Calculated properties

thallium bismuth sulfide TlBiS<sub>2</sub> [R-3m, No. 166], lattice parameters and atomic positions from r2SCAN+rVV10 / G0W0@HSE06 / theoretical least direct gap 0.99 eV [expt.: band gap = 0.4 eV]
Tb<sub>3</sub>Fe<sub>5</sub>O<sub>12</sub> garnet / DFT-LDA (remark: 4f levels left out) / theoretical least direct gap 0.11 eV
SiB6 [Pm-3m] / PBE0 / theoretical least direct gap 1.71 eV [expt.: SiB6 (Pnnm): band gap = 0.5 eV (approximate)]
γ-CuBr / HSE06 hybrid DFT / theoretical least direct gap 2.16 eV [expt.: band gap = 2.91 eV (zinc blende, 300 K)]
Ca1 N2 Si1 [Pbca, No. 61], based on the r2SCAN crystal structure / PBE0 / theoretical least direct gap 5.48 eV [expt.: optical gap = 4.5 eV (at an unstated temperature, by diffuse reflectance)]
2MC-Sb<sub>5</sub>O<sub>7</sub>I, lattice parameters and atomic positions from r2SCAN+rVV10 / DD-RSH-CAM with spin-orbit coupling / theoretical least direct gap 3.97 eV [expt.: optical gap = 3.3 eV (2MC, single crystal, 298 K, optical absorption edge)]
CsLu7S11 [Cmce], on the r2SCAN+rVV10 structure / LC-ωPBE / theoretical least direct gap 7.68 eV
Cl1 Na3 O4 W1 [P4/nmm, No. 129], based on the r2SCAN crystal structure / QSGW with the vertex / theoretical least direct gap 8.62 eV
Tl2SeO4 [Pnma] / rev-vdW-DF2 / theoretical least direct gap 3.15 eV
Rb2CuVS4 [Fddd], on the r2SCAN+rVV10 structure / PBE0 / theoretical least direct gap 3.32 eV
thallium mercury sulfide Tl<sub>2</sub>Hg<sub>3</sub>S<sub>4</sub> [C2/c, No. 15] / HSE06 hybrid DFT / theoretical least direct gap 2.63 eV
LBO (LiB<sub>3</sub>O<sub>5</sub>), based on the r2SCAN crystal structure / G0W0@r2SCAN / theoretical least direct gap 10.01 eV [expt.: band gap = 7.78 eV (298 K, direct)]
cesium copper zirconium sulfide CsCuZrS<sub>3</sub> [Cmcm, No. 63] / PBE+D3 / theoretical least direct gap 0.61 eV [expt.: band gap = 1.42 eV (diffuse reflectance)]
Bi1 O12 P3 Pb3 [Cc, No. 9] / HSE06 hybrid DFT / theoretical least direct gap 5.13 eV
Ba1 Na1 O9 P3 [P2<sub>1</sub>2<sub>1</sub>2<sub>1</sub>, No. 19] / HSE06+D3 / theoretical least direct gap 7.63 eV
Bi2 Cl8 Hg3 S2 [C2/m, No. 12], lattice parameters and atomic positions from r2SCAN+rVV10 / G0W0@PBE / theoretical least direct gap 4.44 eV [expt.: band gap = 3.26 eV (optical measurement)]